Simulation summary

Task: estimate the PBE+D3(BJ) result for Ga4SeS3 (No. 156) (-2.4% uniaxial strain along [1-100]).
Answer: lattice constant a 3.590 Å, unit-cell parameter c 15.65 Å, ρ_calc 4.253 g/cm^3, average nearest-neighbour interatomic distance 2.370 Å, minimum first-shell coordination distance d_min of Se 2.433 Å and longest center-to-vertex distance in the Se coordination polyhedron 2.443 Å

Q: What does GLLB-SC give for Na2CO3 (C2/m) (+2% biaxial strain in the (010) plane) (remark: doubtful)?
A: The harmonic average of the effective mass of holes over crystal directions is 3.924 m_e.

Q: What does PBE+D2 give for chalcopyrite cadmium tin arsenide?
A: The computed band gap E_g is 0.00 eV.
In the lab, it shows a band gap of 0.26 eV (chalcopyrite, 0 K).

Task: estimate the PBE result for Zr3Al3C5 (No. 194) (-1% uniaxial strain along [1-100]).
Answer: density of states within about 0.4 eV of the Fermi energy 0.094 states/eV per atom, strain-induced change in total energy 1.462 meV atom⁻¹ and uniaxial tensile stress (negative in compression) -3.733 GPa

Q: What does optB88-vdW give for AsB3 (No. 8) (remark: doubtful: it includes the strain energy of another functional's geometry)?
A: The ΔH_f is 0.62 eV/atom.

Task: estimate the EAM (force field) result for TaW3Mo3 (No. 8) (+1% biaxial strain in the (001) plane, other dimensions held).
Answer: strain-induced change in total energy 6.214 meV atom⁻¹ and mean in-plane normal stress in the tension-positive convention 6.061 GPa

Q: What does r²SCAN give for D022 hafnium trialuminide?
A: The elastic stiffness constant C13 is 53.34 GPa, the elastic stiffness constant C33 is 229.3 GPa, the elastic stiffness constant C44 is 101.5 GPa, the polycrystalline Poisson's ratio ν (Hill average) is 0.182, the isotropic aggregate V_P is 6.164 km/s and the transverse sound velocity v_t of the polycrystalline aggregate is 3.843 km/s.

Q: What does PBE give for CuAl3 (No. 123)?
A: The bulk resistivity × MFP, basal plane is 6.686 10⁻¹⁶ Ω m² and the ρ × λ parallel to the c axis is 9.211 10⁻¹⁶ Ω m².

Task: estimate the PBEsol result for Cs2LiBiBr6 (No. 225) (+1% uniaxial strain along [111], other dimensions held).
Answer: mean high-frequency relative permittivity 3.970, zero-frequency electronic refractive index (directional average) 1.992 and extraordinary minus ordinary refractive index -0.002

Q: What does LDA give for Ta3WS8 (Imm2) (+1.2% biaxial strain in the (010) plane)?
A: The strain-induced change in total energy is 4.615 meV atom⁻¹ and the mean in-plane normal stress in the tension-positive convention is 3.357 GPa.

Task: estimate the r²SCAN+rVV10 result for CoFe (No. 166).
Answer: magnetic moment 2.21 μ_B/atom
Experimentally, Fe0.5Co0.5 (Pm-3m) has a saturation moment per atom of 2.42 μB (magnetization).

Q: What does PBEsol give for ZrVC2 (P4/mmm)?
A: The bulk modulus is 259 GPa.

Q: What does LAK give for BaCaHf2O6 (P4/mmm) (at 3 GPa)?
A: The effective mass of electrons is 0.50 m_e.

Q: What does mBJ give for wurtzite indium antimonide (+1.5% uniaxial strain along [1-100])?
A: The computed band gap E_g is 0.21 eV.
When unstrained InSb (cubic, F-43m) is measured, the band gap is 0.18 eV (300 K).

Q: What does PET-OMat-S (machine-learned potential) give for FeNi2ZnAl2 (No. 6)?
A: The cell volume per atom is 11.9 Å^3/atom.

Task: estimate the PBEsol result for rock-salt CsCl (Fm-3m).
Answer: cell volume per atom 41.4 Å^3/atom
In the lab, CsCl (Fm-3m) shows a volume of 43.24 Å³/atom (diffraction).